First-principles data

With DFT-PBEsol, we obtain for PdNiGeSi (Pm, monoclinic) (uniaxial strain ∥ [100]: +2.4%, transverse dimensions constant) a mean distance to the closest neighbouring atom of 2.369 Å, a minimum distance from Ge to its nearest neighbors of 2.407 Å and a longest Ge bond length in the first coordination shell of 2.843 Å.
With HSE06@PBE, we obtain for rock-salt RbBr (under an applied pressure of 2 GPa) a calculated min. direct gap of 5.663 eV. Measurements on RbBr (Fm-3m) at ambient pressure find a band gap of 7.7 eV (single crystal).
With PET-OMat-S (machine-learned potential), we obtain for B2 TiCo a longitudinal wave speed cL in a polycrystal of 5.859 km/s, a polycrystalline transverse sound velocity of 3.041 km/s and a Debye temperature from elastic constants of 427.9 K. In the lab, it shows a Debye temperature of 400 K (from elastic constants, quoted from Siethoff).
Calculations on ordered AlAs0.5P0.5 (P3m1, trigonal) (ε_biax = -1.5% in the (10-10) plane) with GFN1-xTB (tight binding) yield a V/N of 21.0 Å3/atom.
Calculations on ordered Ba0.5Sr0.5TiO3 (Amm2, orthorhombic) (ε_biax = +3% in the (001) plane) with DFT-PBE yield a cell parameter a of 8.155 Å, a b-axis lattice constant of 5.862 Å, a lattice parameter c of 5.649 Å, a volumetric mass density of 5.123 g/cc, a mean distance to the closest neighbouring atom of 2.064 Å and a minimum distance from Ba to its nearest neighbors of 2.745 Å.
With DFT (r2SCAN), we obtain for MnPtAs (P4_2/mmc, tetragonal) a DOS near EF (about ±0.2 eV) of 0.353 states/eV per atom, a spin polarization P close to the Fermi level of -4.80 % and a largest atomic spin magnetic moment of 4.226 μ_B.
With vdW-DF, we obtain for CdSiO3 (C2/m, monoclinic) (constrained to the HgSiO3 lattice) an electron band mass of 0.35 mₑ.
With r2SCAN+D4, we obtain for MgAg2SiS4 (P1) (remark: doubtful: it includes the strain energy of another functional's geometry) a ΔE relative to the I-4 configuration of 27.39 meV atom⁻¹.
Calculations on Pt3PdGe2Si2 (Pm, monoclinic) (ε_biax = -0.75% in the (010) plane) with DFT (LDA) yield a V/N of 15.2 Å3/atom.
Calculations on ordered Sn0.5Ge0.5S (Cm, monoclinic) with DFT (LDA) (remark: without LO-TO splitting) yield a maximum zone-center phonon frequency (no LO-TO splitting) of 239 cm-1.
Calculations on ZrPt2NiGe4 (Pm, monoclinic) with PET-OMat-S (machine-learned potential) yield an E_form of -0.41 eV atom⁻¹.
With PBE+D3(BJ), we obtain for ordered Cd0.5Mg0.5Te (P3m1, trigonal) (ε_biax = +1.6% in the (0001) plane) a calculated min. direct gap of 1.339 eV.
Calculations on RhCu (Cmmm, orthorhombic) (under an applied pressure of 3 GPa) with revTPSS yield a DOS near EF (about ±0.2 eV) of 1.235 states/eV per atom and an average Fermi velocity of 3.532 10⁵ m/s.
With r2SCAN+rVV10, we obtain for hcp Cu (P6_3/mmc, hexagonal) ((0001) biaxial strain, ε∥ = +1.6%, ε⊥ = 0) a DOS near EF (about ±0.2 eV) of 0.308 states/eV per atom, an average Fermi velocity of 10.43 10⁵ m/s, an energy difference ΔE with respect to the unstrained lattice of 6.048 meV atom⁻¹ and an average of the two in-plane principal stresses (tension taken as positive) of 5.797 GPa.
With DFT-PBE, we obtain for ordered Hf0.5Zr0.5WCr (Imm2, orthorhombic) (remark: doubtful: it includes the strain energy of another functional's geometry) an E_form of -0.07 eV atom⁻¹.
Calculations on face-centered cubic Pm with optB88-vdW yield an elastic stiffness constant C44 of 30.58 GPa, a Poisson's ratio from the Hill-averaged bulk and shear moduli of 0.287, a longitudinal wave speed cL in a polycrystal of 3.130 km/s, a polycrystalline transverse sound velocity of 1.710 km/s and a Debye temperature from elastic constants of 176.8 K.